Calculated properties

ferroelectric NaNO₂, biaxially strained by -1.2% in the (100) plane by DFT-PBEsol -> lattice constant a 3.593 Å, lattice constant b 5.353 Å, lattice constant c 5.454 Å, density 2.185 g/cm³, mean distance to the nearest neighbour 1.564 Å, shortest distance from O to its first shell of neighbours 1.266 Å; vs observed: NaNO2 (Imm2): a = 3.642, b = 5.375, c = 5.653 Å (diffraction, on the paper's own axes); unstrained NaNO2 (body-centered orthorhombic, Imm2): density = 2.168 g/cm³
W₂Sn₂S₃Se₅ (P3m1), pressure: 8 GPa by PBE+D3(BJ) -> lattice constant a 3.332 Å, lattice constant c 23.44 Å, density 8.075 g/cm³, mean distance to the nearest neighbour 2.555 Å, shortest distance from W to its first shell of neighbours 2.436 Å, longest distance from W to its first shell of neighbours 2.533 Å
Al₃NPAs (P3m1) by DFT-r2SCAN -> lattice constant a 3.696 Å, lattice constant c 17.78 Å, density 3.171 g/cm³, mean distance to the nearest neighbour 2.150 Å
EuPd₂Si₂ (I4/mmm) by DFT-PBEsol -> lattice constant a 4.163 Å, lattice constant c 9.950 Å, density 8.108 g/cm³, mean distance to the nearest neighbour 2.569 Å; vs observed: a = 4.24, c = 9.863 Å (300 K, powder X-ray diffraction)
Ba₃ZrTi₂O₉ (P4/mmm) by DFT-PBEsol -> lattice constant a 4.057 Å, lattice constant c 12.07 Å, density 6.207 g/cm³, mean distance to the nearest neighbour 2.156 Å, shortest distance from Ti to its first shell of neighbours 1.936 Å, longest distance from Ti to its first shell of neighbours 2.029 Å
WMoO₆ (P4/mmm), pressure: 10 GPa by DFT-PBEsol -> lattice constant a 3.744 Å, lattice constant c 7.487 Å, density 5.947 g/cm³, mean distance to the nearest neighbour 1.870 Å, shortest distance from Mo to its first shell of neighbours 1.866 Å, longest distance from Mo to its first shell of neighbours 1.872 Å
Hf₂ZrSe₆ (P-3m1), biaxially strained by +1.2% in the (0001) plane by PBE+D3(BJ) -> lattice constant a 3.767 Å, lattice constant c 18.11 Å, density 6.880 g/cm³, mean distance to the nearest neighbour 2.682 Å, shortest distance from Hf to its first shell of neighbours 2.677 Å, longest distance from Hf to its first shell of neighbours 2.677 Å
L12 MnPt₃ by DFT-PBEsol -> lattice constant a 3.872 Å, density 18.31 g/cm³, mean distance to the nearest neighbour 2.738 Å; vs observed: a = 3.9 Å (cP4)